monoclinic SnCdSeTe [Pm] / LDA (remark: doubtful: it includes the strain energy of another functional's geometry) / energy of formation: -0.32 eV/atom
rhombohedral AgSbTi$_{2}$O$_{6}$ [R3] / MACE-MPA-0 (machine-learned potential) / volume: 14.3 Å³/atom
HfZrS$_{4}$, nanosheet, -1.5% in-plane biaxial strain / PBE0@PBE / calculated band gap: 2.70 eV
tetragonal SmCa [P4/mmm], with the lattice vectors of SmLa / PBEsol / density of states within about 0.2 eV of the Fermi level: 4.772 states/eV per atom / mean Fermi velocity: 0.885 10⁵ m/s / spin polarisation near the Fermi level: 81.36 % / largest spin moment on one atom: 5.694 μB
trigonal HgZnSe$_{2}$ [P3m1] / SevenNet-l3i5 (machine-learned potential) / shear modulus (Hill average): 15.80 GPa / Young's modulus (Hill average): 42.64 GPa / elastic constant C11: 65.83 GPa / elastic constant C12: 38.20 GPa / elastic constant C13: 32.33 GPa / elastic constant C33: 89.67 GPa
Ti$_{2}$CSn MAX phase, under biaxial strain of +1.6% in the (0001) plane / PET-MAD-S 1.6 (machine-learned potential) / energy relative to the unstrained cell: 6.126 meV/atom / mean in-plane stress, positive in tension: 4.040 GPa
InMnO3 [P63/mmc], -0.8% biaxial strain in the (0001) plane / TPSS (remark: not the ground state) / density of states within about 0.2 eV of the Fermi level: 0.169 states/eV per atom / spin polarisation near the Fermi level: 6.00 % / largest spin moment on one atom: 3.466 μB; vs experiment: unstrained InMnO3 (hexagonal manganite, P63cm): ordered moment = 3.25 μB (for Mn, 1.5 K, neutron powder diffraction)
Sn2Zn2Se3Te [P4/mmm] / PBEsol / density of states within about 0.2 eV of the Fermi level: 0.233 states/eV per atom
orthorhombic Na$_{2}$SrCdSb$_{2}$ [Pmc2$_{1}$] / r²SCAN / calculated smallest direct gap: 0.643 eV
trigonal BaGeCO [P3m1] / PBE+D3(BJ) / volume: 17.7 Å³/atom
monoclinic Ag$_{2}$PbO$_{2}$ [C2/c], -1% uniaxial strain parallel to [100] / WC / calculated band gap: 0.98 eV
rhombohedral InGa$_{2}$AlO$_{6}$ [R3], under biaxial strain of +0.75% in the (0001) plane / PBE / mean electron mass: 0.23 m_e
cubic BaZrO$_{3}$ [Pm$\bar{3}$m] / HSEsol / calculated band gap: 4.67 eV; vs experiment: band gap = 5.0 eV (perovskite, powder, optical spectroscopy)
tetragonal Mg$_{2}$SSe [P$\bar{4}$m2] / RPBE / volume: 26.1 Å³/atom
rhombohedral IrPt [R$\bar{3}$m] / MACE-MPA-0 (machine-learned potential) / volume: 14.9 Å³/atom
rhombohedral In$_{2}$Ga$_{2}$AlP$_{5}$ [R3m] / PET-OMat-S (machine-learned potential) / shear modulus (Hill average): 38.47 GPa / Young's modulus (Hill average): 97.19 GPa